According to PET-OMAD-S (machine-learned potential), orthorhombic barium orthosilicate (Pnma, #62) ((010)-plane biaxial strain: +1.5%) has a volume of 16.0 Å³ per atom. Experiment gives unstrained Ba2SiO4 (Pnma) a volume of 15.84 Å³/atom (diffraction).

According to WC, cubic perovskite strontium stannate has a volume of 13.7 Å³ per atom. Experimentally, SrSnO3 (Pnma) has a volume of 13.07 Å³/atom (diffraction).

According to PET-OMAD-S (machine-learned potential), Cd2Zn6S7Se (Cm) has a volume of 20.9 Å³ per atom.

At the RPBE level, Cd6 Hg1 Te7 (R3m, #160) (uniaxial strain ∥ [0001]: -3%) shows a volume of 37.6 Å³ per atom.

According to r2SCAN+rVV10, Ge2 Sb2 Se6 Sn1 (R3m, #160) has a volume of 25.9 Å³ per atom.

At the LDA level, Co1 Mg1 O2 (Pmmm, #47) ((100)-plane biaxial strain: -2%) shows a volume of 8.6 Å³ per atom.

At the PBE level, Ge1 Mo1 (P213, #198) ((001)-plane biaxial strain: +2%) shows a volume of 16.1 Å³ per atom.

At the Buckingham (force field) level, titania-II (Pbcn, #60) ((010)-plane biaxial strain: +2.4%) shows a volume of 10.3 Å³ per atom. When unstrained TiO2 (P42/mnm) is measured, the volume is 10.40 Å³/atom (diffraction).

According to r2SCAN+rVV10, PbHgTe2 (P4/mmm) has a volume of 31.1 Å³ per atom.

At the PET-OMat-S (machine-learned potential) level, Ru5Ni3 (Pmm2) shows a volume of 12.8 Å³ per atom.

According to PET-OMAD-S (machine-learned potential), Mg4 Se1 Sn1 Te4 (R3m, #160) has a volume of 25.8 Å³ per atom.

At the optB86b-vdW level, Co1 Ni1 Sn8 (C222, #21) shows a volume of 22.5 Å³ per atom.

According to rigid-ion Morse (force field), cubic calcium zirconium oxide (pressure: 4.5 GPa) has a volume of 13.7 Å³ per atom. Experiment gives CaZrO3 (Pm-3m) at ambient pressure a volume of 12.99 Å³/atom (diffraction).

According to PBEsol, Br1 N2 Sc1 V2 (P-6m2, #187) (uniaxial strain ∥ [1-100]: +4.5%) has a volume of 13.0 Å³ per atom.

At the r2SCAN level, N3 Nb2 Zr1 (P-3m1, #164) shows a volume of 11.1 Å³ per atom.

At the r2SCAN level, C2 Ni3 Ru3 Sc2 (P-4m2, #115) shows a volume of 12.4 Å³ per atom.

At the CHGNet 0.3.0 (machine-learned potential) level, Co1 Ni3 Si8 (Cmmm, #65) (uniaxial strain ∥ [001]: +2%) shows a volume of 13.1 Å³ per atom.

At the r2SCAN level, K1 O6 Sc1 Ti2 (P4/mmm, #123) shows a volume of 11.3 Å³ per atom.

At the PBE level, Ru2 Si1 (P63/mmc, #194) (pressure: 3 GPa) shows a volume of 13.3 Å³ per atom.

According to rev-vdW-DF2, Ga1 In1 O2 (Pna21, #33) has a volume of 16.1 Å³ per atom.

According to PBEsol, Co1 Ge7 Ni7 Si1 (Cm, #8) has a volume of 12.9 Å³ per atom.

According to r2SCAN, cubic potassium silicofluoride (Fm-3m, #225) has a volume of 14.4 Å³ per atom. As measured, K2SiF6 (Fm-3m) has a volume of 14.95 Å³/atom (298 K, diffraction).

According to PET-OMat-S (machine-learned potential), wurtzite InP (P63mc) has a volume of 26.4 Å³ per atom. Experimentally, InP (F-43m) has a volume of 25.41 Å³/atom (diffraction).

According to rev-vdW-DF2, Al2 Pb1 (I4/mmm, #139) (remark: doubtful: it relaxed to a cell whose proportions differ from the given one's by over 8%) has a volume of 23.6 Å³ per atom.

At the r2SCAN level, As1 Ir1 P1 Pb1 (P3m1, #156) ((0001)-plane biaxial strain: +2%) shows a volume of 25.7 Å³ per atom.

At the PBEsol level, Ge1 Si1 (P-6m2, #187) shows a volume of 21.2 Å³ per atom.

According to PBE, indium (P63/mmc, #194) has a volume of 27.5 Å³ per atom. Measurements on In (I4/mmm) find a volume of 26.14 Å³/atom (diffraction).

At the MACE-MPA-0 (machine-learned potential) level, Al1 Ga5 N3 Sb3 (Pm, #6) ((010)-plane biaxial strain: -1%) shows a volume of 22.4 Å³ per atom.

According to CHGNet 0.3.0 (machine-learned potential), K1 La1 O4 Ti1 (P4/nmm, #129) has a volume of 14.6 Å³ per atom. When it is measured, the volume is 14.20 Å³/atom (298 K, diffraction).

At the MACE-MPA-0 (machine-learned potential) level, Al1 Bi3 Sc2 (P-6m2, #187) shows a volume of 27.9 Å³ per atom.

According to PBE, O8 Pb1 Si2 Zr1 (Pmmm, #47) (pressure: 5 GPa) has a volume of 10.8 Å³ per atom.

According to PET-OMat-S (machine-learned potential), TiSiC2 (P63mc) (-3% uniaxial strain along [0001]) has a volume of 11.7 Å³ per atom.